Calculated properties

Within DFT-PBE, AlSb in F-43m is found to have a volume of 30.1 Å³ per atom. Experiment gives it a volume of 28.86 Å³/atom (diffraction).
sulvanite Cu3VS4 in P-43m was studied in r2SCAN-L, where its volume equals 19.6 Å³ per atom. In experiments on Cu3VS4 (P-43m), the volume is 19.59 Å³/atom (diffraction).
Within DFT-PBEsol, chromium difluoride in P2$_{1}$/c, no. 14 is found to have a volume of 13.0 Å³ per atom. Experimentally, it has a volume of 12.96 Å³/atom (diffraction).
FeSi-type PdGa was studied in B3LYP, where its volume equals 15.8 Å³ per atom. Experiment gives it a volume of 14.68 Å³/atom (295 K, diffraction).
Within B3LYP, C49 zirconium disilicide is found to have a volume of 17.3 Å³ per atom. As measured, it has a volume of 16.79 Å³/atom (diffraction).
Cs$_{2}$PdSe$_{8}$ in I4$_{1}$/acd, no. 142 was studied in DFT-PBE, where its volume equals 36.5 Å³ per atom.
bcc barium metal was studied in DFT-r2SCAN, where its volume equals 65.0 Å³ per atom. In experiments on Ba (Im-3m), the volume is 62.50 Å³/atom (5 K, diffraction).
Within RPBE, RbBa$_{2}$P$_{5}$O$_{15}$ in Pc, no. 7 is found to have a volume of 16.9 Å³ per atom. As measured, RbBa2P5O15 (Pc) has a volume of 14.94 Å³/atom (173 K, diffraction).
Within r2SCAN+U, at 300 K with vibrations, hexagonal holmium manganite in P6$_{3}$cm, no. 185 is found to have a volume of 12.4 Å³ per atom. As measured, it has a volume of 12.43 Å³/atom (diffraction).
thorium monosilicide in Pnma, no. 62 was studied in RPBE, where its volume equals 24.7 Å³ per atom. Experiment gives it a volume of 24.08 Å³/atom (diffraction).
Within DFT-PBE, LaAu in Pnma, no. 62 is found to have a volume of 27.9 Å³ per atom.
Within revTPSS, chalcopyrite ZGP is found to have a volume of 20.0 Å³ per atom. In experiments on it, the volume is 20.05 Å³/atom (diffraction).
chalcopyrite silver gallium telluride was studied in DFT-r2SCAN, where its volume equals 30.7 Å³ per atom. In the lab, AgGaTe2 (I-42d) shows a volume of 29.51 Å³/atom (diffraction).
Within BLYP, Bi$_{4}$GeTe$_{7}$ in P$\bar{3}$m1, no. 164 (remark: it relaxed far from the starting structure) is found to have a volume of 56.6 Å³ per atom.
In6S7 in P21/m was studied in DFT-r2SCAN, where its volume equals 23.4 Å³ per atom. As measured, In6S7 (P21/m) has a volume of 22.86 Å³/atom (diffraction).
Within revPBE+D3, skutterudite LaRu$_{4}$Sb$_{12}$ is found to have a volume of 23.1 Å³ per atom.
Within r2SCAN+D3, CsTmCdTe$_{3}$ in Cmcm, no. 63 is found to have a volume of 36.5 Å³ per atom. In the lab, it shows a volume of 36.54 Å³/atom (293 K, diffraction).
caesium carbonate in P2$_{1}$/c, no. 14 was studied in BEEF-vdW, where its volume equals 22.9 Å³ per atom. In the lab, it shows a volume of 21.21 Å³/atom (diffraction).
EuPd$_{2}$Si$_{2}$ in I4/mmm, no. 139 was studied in PBE+D3, where its volume equals 17.3 Å³ per atom.
calcium metavanadate in C2/m, no. 12 was studied in revPBE+D3 (remark: it relaxed far from the starting structure), where its volume equals 12.4 Å³ per atom.
diopside (calcium magnesium metasilicate) in C2/c, no. 15 was studied in PBE+D3, where its volume equals 11.1 Å³ per atom. In the lab, CaMgSi2O6 (C2/c) shows a volume of 10.98 Å³/atom (diffraction).
hauerite (manganese disulfide) in Pa$\bar{3}$, no. 205 was studied in OFR2, where its volume equals 17.5 Å³ per atom. As measured, it has a volume of 18.76 Å³/atom (diffraction).
monoclinic GeP in C2/m was studied in DFT (LDA), where its volume equals 19.1 Å³ per atom. Experiment gives it a volume of 20.75 Å³/atom (90 K, diffraction).
Within BEEF-vdW, gamma-indium monoselenide in R3m, no. 160 is found to have a volume of 33.1 Å³ per atom.
Within r2SCAN+D4, GdRh in Pm$\bar{3}$m, no. 221 is found to have a volume of 20.2 Å³ per atom. Experimentally, it has a volume of 20.27 Å³/atom (diffraction).
cubic Laves phase PrPt$_{2}$ was studied in vdW-DF3-opt2, where its volume equals 19.6 Å³ per atom. In the lab, it shows a volume of 19.09 Å³/atom (diffraction).
AgBiP$_{2}$S$_{6}$ in P$\bar{1}$, no. 2 was studied in revTPSS (remark: it relaxed far from the starting structure), where its volume equals 22.9 Å³ per atom. In experiments on it, the volume is 21.67 Å³/atom (293 K, diffraction).
C15 LaIr$_{2}$ was studied in DFT-r2SCAN, where its volume equals 19.0 Å³ per atom. In the lab, it shows a volume of 18.92 Å³/atom (diffraction).
Within r2SCANh, cubic silicon pyrophosphate in Pa$\bar{3}$, no. 205 is found to have a volume of 11.2 Å³ per atom. In experiments on SiP2O7 (P21/c), the volume is 11.01 Å³/atom (diffraction).
zirconium dioxide in P4$_{2}$/nmc, no. 137 was studied in r2SCANh, where its volume equals 11.2 Å³ per atom. In the lab, ZrO2 (P42/nmc) shows a volume of 11.16 Å³/atom (diffraction).
Within DFT-PBEsol, FeGe(OH)$_{6}$ in P1, no. 1 is found to have a volume of 7.3 Å³ per atom.
gaspéite (nickel(II) carbonate) was studied in MS2, where its volume equals 8.9 Å³ per atom. As measured, NiCO3 (R-3c) has a volume of 9.05 Å³/atom (diffraction).